Computed values

ordered AuCd0.5Zn0.5 (space group P4/mmm)
functional: r2SCAN
remark: doubtful
mean Fermi velocity: 12.94 10⁵ m/s

Ni3Sc2Ca (space group P4/mmm)
functional: HSE06
formation energy: -0.33 eV per atom

LaHS2 (space group P21/m)
functional: HSE06
computed smallest direct gap: 3.451 eV

AgLi3Ru2Sc6 (space group I4mm)
functional: PBEsol
volume: 18.8 Å³ per atom

CdTe (space group R3m)
functional: HSE06
volume: 35.4 Å³ per atom
measured: CdTe (F-43m): volume 34.01 Å³/atom (diffraction)

SnInNi2 (space group P6_3/mmc)
functional: LDA
volume: 15.3 Å³ per atom

YHSSe (space group P2_1/m)
functional: r2SCAN
mean distance from S to its nearest neighbour: 1.342 Å

NiFeHfSi2 (space group I-4m2), uniaxially strained by -2.4% along [001], zero transverse strain
functional: r2SCAN
lowest optical phonon at the zone centre (negative if imaginary): 143.0 cm⁻¹

Sr2AgAuCo2Si4 (space group C222)
functional: r2SCAN+rVV10
net magnetic moment: 0.31 μB per atom

AgCN (space group P6mm)
functional: SevenNet-l3i5+D3(BJ) (machine-learned potential)
lowest optical phonon at the zone centre (negative if imaginary): 126.8 cm⁻¹

In3PtBa (space group I4mm)
functional: PBEsol
density of states within about 0.2 eV of the Fermi level: 0.504 states/eV per atom

CdPbTe2 (space group P3m1)
functional: r2SCAN+rVV10
volume: 33.9 Å³ per atom

GaIn3Sb2As2 (space group P3m1)
functional: PET-MAD-S 1.6 (machine-learned potential)
lowest optical phonon at the zone centre (negative if imaginary): 31.02 cm⁻¹
mean lattice thermal conductivity at 300 K: 7.390 W/(m K)
lattice thermal conductivity across the c axis at 300 K: 7.937 W/(m K)
lattice thermal conductivity along the c axis at 300 K: 6.295 W/(m K)
mean lattice thermal conductivity at 300 K with a single isotope of each element: 7.415 W/(m K)

PtSnTiSe6 (space group P3m1), (0001)-plane biaxial strain: +1.2%
functional: HSE06+D3(BJ)
computed band gap: 0.00 eV

AlAgTe2 (space group I-42d), pressurized to 2 GPa
functional: r2SCAN
lattice constant a: 6.292 Å
lattice constant c: 11.93 Å
density: 5.484 g/cm³
mean distance to the nearest neighbour: 2.643 Å
shortest distance from Ag to its first shell of neighbours: 2.755 Å
longest distance from Ag to its first shell of neighbours: 2.755 Å
measured: AlAgTe2 (chalcopyrite, I-42d) at ambient pressure: a = 6.309, c = 11.85 Å (298 K)

CuHf2As3 (space group P-4m2)
functional: PBEsol
formation energy: -0.69 eV per atom

AlRbS2 (space group C2/c)
functional: r2SCAN-L
formation energy: -1.48 eV per atom

Ra2NaO6Br (space group Fm-3m)
functional: r2SCAN
mean electron effective mass: 0.47 electron masses

AuNO2F6 (space group P2/m)
functional: HSE06+D3(BJ)
remark: doubtful
hole mass (harmonic mean over directions): 4.233 m_e

Ta2PtS4Se2 (space group C2/m)
functional: BEEF-vdW
formation energy: -0.82 eV per atom

BaP3 (space group C2/m), (100)-plane biaxial strain: +2%
functional: PBEsol
computed band gap: 0.36 eV

Ir7Ag (space group P4/mmm), (110)-plane biaxial strain: -1%
functional: WC
density of states within about 0.2 eV of the Fermi level: 0.865 states/eV per atom

Ge3Si (space group R3m), -1% biaxial strain in the (0001) plane
functional: rMS-RPBEl
energy relative to the unstrained cell: 2.415 meV/atom
mean in-plane stress, positive in tension: -1.702 GPa

ScGaCs2O4 (space group P2/m)
functional: DD-PBE0
computed band gap: 4.09 eV